ReWMo2O12 (I4mm), +1.2% uniaxial strain along [001] / MACE-MPA-0 (machine-learned potential) / ΔE vs. the undeformed cell 0.740 meV atom⁻¹ / σ_uniaxial (tensile > 0) 1.321 GPa
VS2, ultrathin sheet, strained +2.4% along both in-plane axes / DFT (PBEsol) / spin polarisation of the electronic states near the Fermi level 2.13 % / mean in-plane 2D stress (positive = tensile) 2.485 N/m
Al6N5As (No. 155) / rVV10 / wavenumber of the lowest-lying optical phonon at the Brillouin zone centre (negative if imaginary) -147.2 1/cm
AlGa2InP4 (No. 6), uniaxially strained by +1% along [001] / DFT (PBE) / V/N 22.3 Å³ per atom
NbW3S8 (No. 187) / GFN1-xTB (tight binding) / V/N 16.9 Å³ per atom
Mg3Zn2O5 (R-3m), at 8 GPa / DFT-LDA / V/N 9.0 Å³ per atom
Ta2PbLi2O7 (No. 139) / SevenNet-0 (machine-learned potential) / E_form -2.48 eV/atom
SnPb3Se4 (No. 65) / DFT (PBEsol) / crystal density 7.870 g/cm3 / mean nearest-neighbor separation 3.014 Å / a 8.582 Å / lattice parameter b 12.12 Å / c-axis length 4.284 Å / average nearest-neighbor distance at the 6-coordinate Se site 3.032 Å
B1 SnC / WC / theoretical E_gap 0.00 eV
MoW (No. 123) / DFT (PBEsol) / density of states within about 0.2 eV of the Fermi energy 0.547 states/eV per atom
SiO2 (P6222), +1.5% biaxial strain in the (11-20) plane / DFT (PBEsol) / V/N 14.0 Å³ per atom; vs experiment: unstrained SiO2 (P6222): volume = 13.23 Å³/atom (diffraction)
Ti8Si5Ge3 (Pm), +3% uniaxial strain along [010] / DFT (PBE) / V/N 15.6 Å³ per atom
2H-AlP / WC / wavenumber of the lowest-lying optical phonon at the Brillouin zone centre (negative if imaginary) 98.55 1/cm
CdCuO2 (No. 129), lattice parameters set to CuZnO2 values / DFT (PBEsol) / density of states within about 0.4 eV of the Fermi energy 0.430 states/eV per atom
face-centered cubic Ru / DFT (PBEsol) / density of states within about 0.2 eV of the Fermi energy 1.050 states/eV per atom / ⟨vF⟩ 6.946 10⁵ m/s / Voigt–Reuss–Hill shear modulus 200.7 GPa / E_Hill 502.8 GPa / c11 516.4 GPa / c12 250.5 GPa; vs experiment: Ru (P63/mmc): shear modulus = 176 GPa; Ru (hcp, P63/mmc): Young's modulus = 413.8 GPa
RhFeAgF6 (No. 102) / PBE+U / largest on-site spin moment 3.790 μ_B
MoTiGe2 (No. 187), (0001) in-plane biaxial strain of +0.8% / optB88-vdW / V/N 16.6 Å³ per atom
NiCoTiSi6 (No. 107), uniaxially strained by +4.5% along [100] / DFT (PBE) / σ_uniaxial (tensile > 0) 6.845 GPa
CdSiO3 (No. 155) / DFT (PBE) / electron effective mass m* 0.27 m_0
Al6N5P (Cm), on the lattice of Ga6N5P / rev-vdW-DF2 / theoretical min. direct gap 0.407 eV
AlGaLu2O6 (No. 146) / DFT (PBEsol) / low-frequency dielectric constant 15.7
V3B4 (Immm), +1% biaxial strain in the (010) plane / r2SCAN meta-GGA / density of states within about 0.2 eV of the Fermi energy 0.387 states/eV per atom / ΔE vs. the undeformed cell 3.534 meV atom⁻¹ / average in-plane normal stress (+ tensile, − compressive) 6.675 GPa
CrZrN2 (No. 166) / WC / net magnetic moment μ 0.50 Bohr magnetons per atom
LaYLu2O6 (Pm), -1% uniaxial strain along [100] / r2SCAN meta-GGA / electron effective mass m* 0.66 m_0